Q: What does r2SCAN+D3(BJ) give for TiPt2Se3Te3 (P3m1, trigonal)?
A: The E_f is -0.55 eV per atom.

Task: estimate the DFT-PBEsol result for Li2MnSiSe4 (I-42m, tetragonal).
Answer: calculated density 3.806 g/cc, mean nearest-neighbour distance 2.369 Å, a-axis lattice constant 5.571 Å and mean bond length between the Li site and its 4 nearest neighbours 2.497 Å

Task: estimate the DFT-HSE06 result for RhBiSe (P2_13, cubic) (under 3 GPa).
Answer: calculated minimum vertical band gap 1.087 eV and median optical transition energy 2.925 eV

Q: What does PET-OMat-S (machine-learned potential) give for MoNi3Ag4 (R3m, rhombohedral)?
A: The atomic volume is 14.9 Å³ per atom.

Q: What does rSCAN give for Al2PSb (Ama2, orthorhombic) (remark: doubtful: it includes the strain energy of another functional's geometry)?
A: The energy difference ΔE with respect to the I-42d ordered configuration is 27.31 meV/atom.

In the lab, HgTe (F-43m) shows a volume of 33.50 Å³/atom (diffraction).
Task: estimate the optPBE-vdW result for HgTe (P63/mmc).
Answer: atomic volume 37.7 Å³ per atom

Q: What does GAM give for Sr5PbS6 (P-31m)?
A: The hole effective mass (harmonic mean over directions) is 0.724 m₀, the VRH shear modulus G is 28.02 GPa, the E_Hill is 69.85 GPa, the elastic constant C11 is 81.26 GPa and the elastic constant C12 is 30.45 GPa.

Q: What does DFT-r2SCAN give for Ag3AsO3 (R3c, rhombohedral) ((0001) biaxial strain, ε = +1.5%)?
A: The atomic volume is 14.4 Å³ per atom.

Task: estimate the MACE-MPA-0 (machine-learned potential) result for Pd5Cu3 (P63/mcm).
Answer: E − E(P4/mmm) 109.3 meV/atom

Task: estimate the DFT-r2SCAN result for MgPtNiIn (F-43m, cubic).
Answer: a-axis lattice constant 6.301 Å, calculated density 10.43 g/cc, mean nearest-neighbour distance 2.729 Å, shortest bond length from Mg to its first coordination sphere 2.729 Å and longest Mg–neighbour distance in the first coordination sphere 2.729 Å

Q: What does MS1 give for FePb4 (P4/mcc, tetragonal) (remark: doubtful)?
A: The atomic volume is 26.5 Å³ per atom.

Q: What does PET-OMat-S (machine-learned potential) give for Mg4PtPd2Ag (R-3m, rhombohedral) (remark: without LO-TO splitting)?
A: The highest-frequency Γ mode without LO–TO splitting is 274 cm^-1.

Q: What does DFT-r2SCAN give for Ag2SnSe3 (Cmc2_1, orthorhombic) ((001) biaxial strain, ε = -4.5%)?
A: The elastic strain energy is 22.17 meV/atom and the avg. in-plane stress (+ = tension) is -2.676 GPa.

Q: What does GFN1-xTB (tight binding) give for Pb5ZnSeTe5 (P3m1, trigonal)?
A: The atomic volume is 28.9 Å³ per atom.

Task: estimate the DFT-r2SCAN result for Hg7Se5Te2 (R3m, rhombohedral).
Answer: calculated bandgap energy 0.00 eV

Q: What does DFT-PBEsol give for TiV2Ge2 (P4/mbm)?
A: The N(E) within ~0.2 eV of E_F is 0.466 states/eV per atom.

Task: estimate the PET-OMat-S (machine-learned potential) result for PdCu3Au (Cm, monoclinic) (under 8 GPa).
Answer: atomic volume 13.2 Å³ per atom

Q: What does optB88-vdW give for IrNi2Cu2Al5 (P4mm, tetragonal) (remark: doubtful: it includes the strain energy of another functional's geometry)?
A: The E_f is -0.52 eV per atom.

Q: What does DFT-PBEsol give for Cu2ZnTiS2Se2 (Ama2, orthorhombic)?
A: The N(E) within ~0.4 eV of E_F is 0.453 states/eV per atom, the spin polarization near the Fermi level is 18.96 %, the highest spin magnetic moment among all atomic sites is 0.243 Bohr magnetons and the energy difference ΔE with respect to the Fmm2 ordered configuration is 64.25 meV/atom.

Q: What does DFT-r2SCAN give for BaYCu2Ga2 (P-3m1, trigonal) (under uniaxial strain of -2.4% in the [1-100] direction)?
A: The N(E) within ~0.2 eV of E_F is 0.650 states/eV per atom, the elastic strain energy is 3.428 meV/atom and the uniaxial normal stress (compression negative) is -1.914 GPa.

Task: estimate the PET-OMat-S (machine-learned potential) result for AlSc4N5 (R-3m, rhombohedral).
Answer: E_f -1.79 eV per atom

Task: estimate the DFT-PBEsol result for Sr2SiH8 (C2/m).
Answer: E_f -0.25 eV per atom

Task: estimate the DFT-HSE06 result for Pt2Al3 (P-3m1) (+1.5% shear strain between [0001] and [1-100]).
Answer: N(E) within ~0.2 eV of E_F 0.148 states/eV per atom

Q: What does DFT-r2SCAN give for Ca6SnSiO2 (P4/mmm, tetragonal) ((110) biaxial strain, ε = +1.2%)?
A: The atomic volume is 22.1 Å³ per atom.